* α-germanium(II) telluride: GGA-PBEsol shear modulus of a randomly oriented polycrystal 33.1 GPa, aggregate Young's modulus 79.1 GPa, Poisson coefficient ν in the isotropic approximation 0.195, C$_{11}$ 106 GPa, C$_{12}$ 17.7 GPa, C$_{13}$ 25.4 GPa [observed: shear modulus 23.4 GPa (ultrasonic pulse-echo time of flight), Young's modulus 58.5 GPa (rhombohedral, ceramic, 300 K, derived from ultrasonic sound velocities), Poisson's ratio 0.25 (rhombohedral, ceramic, 300 K, derived from ultrasonic sound velocities)]
* Rb [Im-3m]: r²SCAN shear modulus of a randomly oriented polycrystal 0.939 GPa, aggregate Young's modulus 2.52 GPa, Poisson coefficient ν in the isotropic approximation 0.342, C$_{11}$ 3.1 GPa, C$_{12}$ 2.4 GPa, C$_{13}$ 2.4 GPa [observed: shear modulus 0.91 GPa (bcc), Young's modulus 2.35 GPa (bcc, 298 K), Poisson's ratio 0.29 (bcc), C11 2.96 GPa (cubic, single crystal, 170 K), C12 2.44 GPa (bcc)]
* C15 MgCu$_{2}$: GGA-PBE shear modulus of a randomly oriented polycrystal 38.2 GPa, aggregate Young's modulus 101 GPa, Poisson coefficient ν in the isotropic approximation 0.319, C$_{11}$ 132 GPa, C$_{12}$ 73.5 GPa, C$_{13}$ 73.5 GPa [observed: shear modulus 36 GPa (Voigt average from measured stiffnesses), C11 125 GPa, C12 71.7 GPa]
* hcp yttrium: optB86b-vdW shear modulus of a randomly oriented polycrystal 26.4 GPa, aggregate Young's modulus 65.6 GPa, Poisson coefficient ν in the isotropic approximation 0.242, C$_{11}$ 76.5 GPa, C$_{12}$ 24.7 GPa [observed: shear modulus 25.5 GPa (α), Young's modulus 66.3 GPa (α), Poisson's ratio 0.243 (298 K), C11 77.9 GPa (hcp, single crystal, 300 K), C12 29.1 GPa (hexagonal, single crystal, 200 K)]
* Na (elemental sodium) [Im$\bar{3}$m, No. 229]: rev-vdW-DF2 shear modulus of a randomly oriented polycrystal 2.75 GPa, aggregate Young's modulus 7.38 GPa, Poisson coefficient ν in the isotropic approximation 0.343, C$_{11}$ 8.7 GPa, C$_{12}$ 7.4 GPa, C$_{13}$ 7.4 GPa [observed: shear modulus 2.53 GPa (bcc, 298 K), Young's modulus 6.8 GPa (bcc, 298 K), Poisson's ratio 0.342 (bcc), C11 7.41 GPa (300 K), C12 6.2 GPa (bcc, 298 K)]
* rock salt lithium bromide [Fm$\bar{3}$m, No. 225]: LAK shear modulus of a randomly oriented polycrystal 17.0 GPa, aggregate Young's modulus 42.3 GPa, Poisson coefficient ν in the isotropic approximation 0.245, C$_{11}$ 43.4 GPa, C$_{12}$ 19.8 GPa, C$_{13}$ 19.8 GPa [observed: shear modulus 14.7 GPa (rock salt, 300 K, Hill average of single-crystal elastic constants, ultrasonic pulse), Young's modulus 37.67 GPa (NaCl structure, polycrystal, 298 K, Voigt-Reuss-Hill average of single-crystal constants, from single-crystal elastic constants), Poisson's ratio 0.259 (rock salt, 300 K, Hill average of single-crystal elastic constants, ultrasonic pulse), C11 39.4 GPa (300 K), C12 18.9 GPa (NaCl type, single crystal, 300 K, adiabatic)]
* D03 Fe$_{3}$Ga: PBE+D3 shear modulus of a randomly oriented polycrystal 70.6 GPa, aggregate Young's modulus 189 GPa